First-principles data

Calculations on a nickel atom occupying an aluminum lattice site in Al4C2SeS (space group I-4, #82) with the study of a defect (r2SCAN, against HSE06's band edges) yield a defect's formation energy in mid-gap, under the growth that favours it of 3.69 eV and a defect's formation energy in mid-gap on its cheapest site, under the growth that favours it of 3.69 eV.

Calculations on Pt2PbO4 (space group P-1, #2) with r²SCAN yield a calculated band gap of 0.0 eV.

Calculations on CsAsSe3 (space group P21) with r2SCAN+rVV10 yield a density of 4.44 g/cm³, an energy above competing phases of -8 meV/atom and a cohesive energy of 3.01 eV/atom.

Calculations on InAgCa2Te4 (space group I-42m, #121) with an optimally tuned hybrid (PBE-based, with a spin-orbit correction) yield a calculated excess of the least direct gap over the band gap, by the optimally tuned hybrid of 0.02 eV.

Calculations on Co3Al2B2 (space group Cmmm) (no spin) with r2SCAN+rVV10 yield an energy of formation of -0.3 eV/atom.

Calculations on a (01-12)-oriented Al3Pd4Ge surface (space group R3, #146) with r²SCAN yield a surface energy of 1.5 J/m2.

Calculations on a (112)-oriented MnPt2Si surface (space group Cmcm, #63) with r²SCAN yield a work function of 4.9 eV.

With optB86b-vdW, we obtain for CdBi4Te7 (space group P-3m1, #164) a net moment of 0.0 μB/atom.

Calculations on a cobalt atom occupying a silicon lattice site in 2H-SiC with the study of a defect (r2SCAN, against HSE06's band edges) yield a defect's formation energy in mid-gap, under the growth that favours it of 3.94 eV.

Calculations on the (110) surface of CaAg2Au (space group I4/mmm) with r²SCAN yield a work function of 3.6 eV.

Calculations on GaAg7 (space group P4/mmm, #123) with r²SCAN yield an energy of formation of 0.0 eV/atom.

Calculations on Cd2Si2As3P (space group C2, #5) with HSE yield a calculated least direct gap of 1.73 eV, a calculated band gap with spin-orbit coupling of 1.69 eV, a density of 4.79 g/cm³ and an energy above competing phases of 3 meV/atom.

With r²SCAN, we obtain for LuPtSi (space group Pnma) a volume of 18 Å³/atom.

Calculations on Ga8O18B4 (space group Cm, #8) with r²SCAN yield an electronic permittivity by r2SCAN of 3.00.

Calculations on Zr30GaSn18Si5 (space group R-3m) with r²SCAN yield a density of 7.34 g/cm³, an energy above competing phases of 0 meV/atom, a cohesive energy of 5.50 eV/atom and a states at Fermi level of 0.50 per eV per atom.

Calculations on Ag8TaB7C32N32 (space group R3, #146) with r²SCAN yield an energy of formation of 0.3 eV/atom.

Calculations on CdCu2SiSe3S (space group Pmn21, #31) with HSE yield a calculated least direct gap of 1.88 eV and a calculated band gap with spin-orbit coupling of 1.85 eV.

Measurements on CuAsSe (Pbcn) find a volume of 21.29 Å³/atom (diffraction). Calculations on CuAsSe (space group Pnma, #62) with r2SCAN+rVV10 yield a volume of 21 Å³/atom.

Calculations on Hf15Ba16SiO48 (space group Fm-3m, #225) (non-spin-polarized) with HSE yield a density of 8.24 g/cm³.

Calculations on Fe8Cu16SbSi7Se32 (space group C2, #5) with r²SCAN (remark: the magnetic order is undecided) yield a largest atomic moment of 3.29 μB, a magnetisation of 0.01 T and a lead of parallel spins over the best other order of -21 meV per magnetic atom.

Calculations on a (101)-oriented Ir14Ni surface (space group P42/mnm, #136) (non-spin-polarized) with r²SCAN (remark: perhaps lowered by a distortion) yield a surface energy of 1.6 J/m2.

With r²SCAN, we obtain for a (11-20)-oriented AlLuO3 surface (space group P63cm, #185) a surface energy of 1.0 J/m2.

With HSE, we obtain for Al5As3S3 (space group Cm, #8) a calculated least direct gap of 2.39 eV and a calculated band gap with spin-orbit coupling of 2.39 eV.

With r²SCAN, we obtain for InHo2 (space group P63/mmc, #194) a density of 8.98 g/cm³, an energy above competing phases of -8 meV/atom and a states at Fermi level of 0.91 per eV per atom.

Calculations on NiF3 (space group R-3, #148) with r²SCAN yield an elongation of the equilibrium shape of 1.07 and a flatness of the equilibrium shape of 1.

With r²SCAN, we obtain for a (100)-oriented Ag3GeO4 surface (space group P-43n, #218) a surface energy of 0.6 J/m2.

With r2SCAN+rVV10, we obtain for a (130)-oriented HgYNaS3 surface (space group Cmcm, #63) (remark: the crystal distorts in a learned potential) a semilocal ionisation energy of 5.27 eV and a semilocal electron affinity of 3.39 eV.

Calculations on a (10-2)-oriented Sn5Ti3S12 surface (space group Pm, #6) with r2SCAN+rVV10 (remark: may be polar) yield a surface energy of 0.4 J/m2.

With r²SCAN, we obtain for the cobalt interstitial in Fe5B2 (space group Cmmm, #65) (remark: with one B atom pushed out of its site, with the framework broken) a binding energy of one added Co atom of -3.83 eV.

With r²SCAN, we obtain for AlGa2InO6 (space group Pna21, #33) a density of 5.87 g/cm³ and a cohesive energy of 5.16 eV/atom.

Calculations on Fe4La2Ba6O15 (space group Cc, #9) with r²SCAN yield a bulk modulus of 87 GPa.

Calculations on chalcopyrite MgSiP2 (face: (2 1 1)) with r2SCAN+rVV10 yield a mean surface energy of the equilibrium shape of 1.04 J/m², a share of the equilibrium shape on its main form of face of 56 %, a flatness of the equilibrium shape of 1.05, an elongation of the equilibrium shape of 1, a sphericity of the equilibrium shape of 0.92 and a formation energy of a 5 nm particle of -0.342 eV per atom.